DFT results

Formula & Symmetry & System & measured & Method & Remark & Result \\
\hline
CdZn2S2Se & P3m1 & neutral O interstitial, 24-atom cell, from the pure elements & - & MACE-MPA-0 (machine-learned potential) & doubtful & ΔEf -0.42 eV \\
ordered LiCl0.5Br0.5(11-20) slab & P3m1 & 12.0 Å slab & - & GGA-PBE & - & theoretical E_gap 5.32 eV \\
ordered NbAs0.5P0.5(0 1 0) slab & Imm2 & 5.1 Å slab & - & GGA-PBE & - & work function Φ 4.38 eV \\
HfVS4 & P2/m & freestanding sheet, 2 monolayers & - & DFT-LDA & - & work function Φ 5.99 eV \\
InCu2Sb(11-20) slab & P-6m2 & 10.5 Å slab & - & GGA-PBE & - & work function Φ 4.43 eV \\
TaNbRu2 & P4/mmm & Zr substituting for Ta, 1 in 8 & - & MACE-MPA-0 (machine-learned potential) & - & substitution energy E_sub -0.14 eV \\
HfTi2Ta3N6 & Pmm2 & - & - & GGA-PBE & - & formation energy from the elements -1.29 eV/atom \\
InGaAlAs3 & - & (100)-cut slab, ~8 Å thick ({100} of the parent tetragonal lattice), outermost As replaced by Sb & - & DFT-LDA & - & CBM depth below vacuum 4.03 eV \\
Al3BN4 & P-43m & - & - & GGA-PBE & - & average high-frequency dielectric constant 4.816 \\
ordered Ba0.5Sr0.5F2 & Pmn21 & V_F[0] defect (next to 1 Ba and 2 Sr), 24-atom simulation cell, with respect to the elemental phases & - & GGA-PBE & - & ΔEf 6.28 eV \\
LiSr3SbO6 & R-3c & V_Sr[0] defect, 44-atom simulation cell, with respect to the elemental phases & - & PET-OMat-S (machine-learned potential) & - & ΔEf 7.78 eV \\
1T-HfSe2 & P-3m1 & sheet, 2 layers & bulk HfSe2 (1T octahedral layered, P-3m1): band gap 1.13 eV & HSE & - & theoretical E_gap 1.10 eV \\